When delafossite CuGaO2 (No. 166) is calculated with DD-PBE0, the computed max. energy gap near E_F is 2.569 eV and the computed energy gap between occupied and unoccupied states is 2.569 eV. As measured, CuGaO2 (R-3m) has a band gap of 2.55 eV (powder, optical absorption).
When La4Zr3ScBi2Sb2 (C2) is calculated with HSE06, the volume per atom is 28.8 Å^3/atom.
When the (10-10) surface of Sc4PdNi3 (R-3m) (6.5 Å film) is calculated with HSEsol, the E_vac − E_F is 3.32 eV.
When a neutral Ta vacancy in MgTaRh2 (I4/mmm) (32-atom cell) is calculated with HSE06, the density of states within about 0.4 eV of the Fermi energy is 0.334 states/eV per atom.